Calculated properties

Task: estimate the DFT (PBEsol) result for NaCl-type potassium fluoride.
Answer: atomic volume 18.6 Å³ per atom
In the lab, KF (Fm-3m) shows a volume of 19.11 Å³/atom (diffraction).